Calculated properties

As2 B1 Ga1 (R3m), (11$\bar{2}$0) face, film 7.4 angstroms in thickness by DFT (PBEsol) => surface energy 0.57 J/m^2
As2 Ga1 In2 Sb1 (Imm2) by HSE06+D3(BJ) => computed lowest direct band-gap energy E$_{dir}$ 0.497 eV
rhombohedral GeSe (R3m), sheet, 1 layer by rSCAN (remark: doubtful: it includes the strain energy of another functional's geometry) => formation enthalpy -0.14 eV per atom
ordered Ba$_{0.5}$Sr$_{0.5}$ZrO$_{3}$ (Pmn2$_{1}$) by DFT-LDA (remark: doubtful: it includes the strain energy of another functional's geometry) => mixing enthalpy with respect to Pnma SrZrO$_{3}$ and Pnma BaZrO$_{3}$ 12.29 meV per atom
rhombohedral bismuth triselenide, freestanding sheet, 2-layer slab by DFT-LDA => IP 5.69 eV
Cr (Im-3m), (110) surface, 4.0 Å film by DFT (PBEsol) (remark: doubtful) => work function Φ 4.73 eV [measured: Cr (Im-3m): work function = 4.5 eV (in vacuum)]
ZrTiC2 (R-3m), neutral Ti-on-Zr antisite, 28-atom cell, from the pure elements by DFT (PBEsol) => ΔE$_{f}$ 0.17 eV
boron nitride (P$\bar{6}$m2), freestanding sheet, 3-layer slab by DFT-LDA => conduction band minimum below the vacuum level 1.76 eV [measured: BN (cubic, F-43m): electron affinity = -0.3 eV]
ordered Sr$_{1.5}$Ca$_{0.5}$Pd$_{2}$In (P1) by SevenNet-0 (machine-learned potential) => transverse wave speed c$_{T}$ in a polycrystalline solid 1.456 km s⁻¹, θ$_{D}$ from the mean sound velocity 165.7 K
intermetallic LaCu$_{2}$ (P6/mmm), (10$\bar{1}$1) face, film 10.5 angstroms in thickness by DFT (PBEsol) => work function Φ 2.65 eV
GaB4P5 (Cm), neutral P-on-B antisite (site 4 of 4), 30-atom cell, from the pure elements by PBE+D3(BJ) (remark: doubtful: it includes the strain energy of another functional's geometry) => ΔE$_{f}$ 2.90 eV
cubic BZO (Pm$\bar{3}$m) by DFT (PBE) => shear modulus (VRH average) 92.72 GPa, E$_{VRH}$ 230.6 GPa, elastic stiffness constant C$_{11}$ 290.2 GPa, elastic stiffness constant C$_{12}$ 79.45 GPa, elastic stiffness constant C$_{44}$ 85.13 GPa, isotropic Poisson ratio (VRH) 0.243 [measured: shear modulus = 97.2 GPa (polycrystal, 96% dense, 298 K), Young's modulus = 243 GPa, Poisson's ratio = 0.31]
GeSi7 (Pm) by DFT (PBEsol) => a-axis lattice constant 6.362 angstrom, unit-cell edge length b 3.852 angstrom, unit-cell parameter c 6.665 angstrom
IrO2 (P42/mnm), neutral O vacancy, 24-atom cell by DFT (PBEsol) (remark: doubtful: the average over energy may be far from the value at the Fermi level itself, and can even change the other way) => electronic DOS in a window of about ±0.4 eV centered on the Fermi energy 0.473 states/eV per atom
hexagonal Li3Sb (P63/mmc), neutral O interstitial, 24-atom cell, Sb-rich by DFT (r2SCAN) (remark: doubtful: it includes the strain energy of another functional's geometry) => ΔE$_{f}$ -2.29 eV
calcium gallium sulfide (Cccm), neutral Ga on the Ca site ($\mathrm{Ga_{Ca}}$), 28-atom simulation cell, with respect to the elemental phases by DFT (PBEsol) => ΔE$_{f}$ 4.94 eV
rocksalt magnesium selenide, (110) face, film 7.8 angstroms in thickness by hybrid DFT (HSE06) => conduction band minimum below the vacuum level 3.54 eV
intermetallic MnFe$_{2}$Pt$_{2}$Ni$_{7}$ (Pmm2), Fe-site Cu ($\mathrm{Cu_{Fe}}$) (next to 12 Ni), 25% Cu-doped by DFT (PBE) => electronic DOS in a window of about ±0.4 eV centered on the Fermi energy 0.891 states/eV per atom, spin polarisation in the vicinity of the Fermi level -36.95 %, net spin magnetisation per cell 25.51 μB, largest local magnetic moment (spin contribution) 3.430 μB
titanium tantalum niobium carbide (TiTaNbC$_{3}$) (P3m1), (11$\bar{2}$0) face, film 9.3 angstroms in thickness by DFT-LDA => computed VBM–CBM gap 0.00 eV
ordered Sn$_{0.5}$Ge$_{0.5}$Se (Pmc2$_{1}$) by DFT-LDA => hole effective mass m$_{h}$* harmonically averaged over directions 0.348 m_e
H1 I1 Li2 O1 (Pnma), (001) face, film 9.7 angstroms in thickness by DFT (PBEsol) => IP 5.79 eV
elemental tin (P6$_{3}$/mmc), (0001) face, 15.3 Å thick hydrogen-passivated film by DFT (PBE) => work function Φ 4.57 eV
B1 Sc3 Tl1 (Pm$\bar{3}$m) by DFT (PBEsol) (remark: doubtful: differences from other cells or methods may come from unequal k-meshes, smearings or other settings) => frequency of the highest optical mode at Γ in the computed cell 522.3 cm-1
Heusler ScCu2In (Fm-3m) by DFT (PBEsol) => a-axis lattice constant 6.317 angstrom, crystal density 7.560 g/cm^3, average nearest-neighbor distance 2.735 angstrom, shortest interatomic distance d$_{min}$ 2.735 angstrom [measured: a = 6.362 Å (diffraction)]